Computed values

Zr2S2SeTe [Pm]
functional: r2SCAN+rVV10
crystal density: 4.864 g/cm³
average nearest-neighbour interatomic distance: 2.612 Å
unit-cell edge length a: 6.363 Å
b-axis length: 3.689 Å
unit-cell edge length c: 7.025 Å
β angle of the conventional unit cell: 110.2 deg

CrFe3Te4 [P-43m]
functional: r2SCAN meta-GGA
net magnetization: 1.50 μB/atom

WCu6Al5 [Cmmm]
functional: GGA-PBEsol
DOS within ~0.4 eV of EF: 0.389 states/eV per atom

Cu3AgCd2Si2Se4Te4 [C2]
functional: HSE06 hybrid DFT
calculated bandgap: 1.08 eV

Au2Co2TeO6 [C2/m]
functional: MACE-MPA-0 (machine-learned potential)
Hill-averaged shear modulus GH: 29.21 GPa
aggregate Young's modulus Y (VRH): 78.11 GPa
VRH Poisson's ratio: 0.337
longitudinal sound speed in the polycrystalline material: 3.986 km s⁻¹
aggregate shear-wave velocity VS: 1.976 km s⁻¹
elastic-constant Debye temperature TD: 268.7 K

C10H16N2Se2 [P-1], at 1 GPa
functional: r2SCAN+D3(BJ)
volume per atom: 9.7 Å³ per atom

Y2SiO5 [Pnma]
functional: MACE-MPA-0 (machine-learned potential)
volume per atom: 15.4 Å³ per atom
experimental value: Y2SiO5 (C2/c): volume 13.83 Å³/atom (diffraction)

ScPb2TaO6 [I4/m]
functional: HSE06 hybrid DFT
volume per atom: 13.3 Å³ per atom